Calculated properties

We ran PBEsol on NbGa2Al in I-4m2, tetragonal and found that its atomic volume is 15.5 Å^3/atom. We ran r2SCAN, Reuss's bound at 300 K on strontium disulfide in C2/c, monoclinic and found that its B_R (300 K, r2SCAN) is 41 GPa. When BiHg2BeF7 in P-1, triclinic is calculated with HSE06, the net spin moment is 0.00 Bohr magnetons per atom. We ran vdW-DF3-opt2 on titanium dioxide(B) in C2/m, monoclinic and found that its E_f is -3.26 eV atom⁻¹. As measured, TiO2 (P42/mnm) has a formation enthalpy of -943.9 kJ/mol (298 K, CODATA review of thermochemical data). We ran r2SCAN on NaLi2VO4 in I-42m and found that its atomic volume is 11.3 Å^3/atom. When CaMgBiSb in P4/nmm, tetragonal is calculated with r2SCAN+rVV10, the E_f is -0.73 eV atom⁻¹. When RbB2F7 in P1 is calculated with r2SCAN, the electronic part of the relative permittivity (ε_el) is 1.84. When Li2Mg4O5 in P-3m1, trigonal is calculated with HSE06, the calculated band gap E_g is 6.57 eV. We ran PBEsol on Li2PtSb in F-43m, cubic (wavelength: 633, thickness: 10) and found that its a* value is 7, its colour coordinate b* is -18, its chroma C* is 20, its solar absorptance of a flat surface is 41 %, its light transmittance τ_v of a layer of thickness 10 nm under daylight illumination is 70 % and its width of the spectral range with hyperbolic behavior is 0.00 eV. When Mn2SnS4 in Cmmm is calculated with HSE06, the calculated minimum direct energy gap is 1.86 eV. When NaLiI3 in C2/m, monoclinic is calculated with r2SCAN+rVV10, the E_f is -1.11 eV atom⁻¹. When ThReZn in Imma, orthorhombic is calculated with r2SCAN+rVV10, the E_f is -0.12 eV atom⁻¹.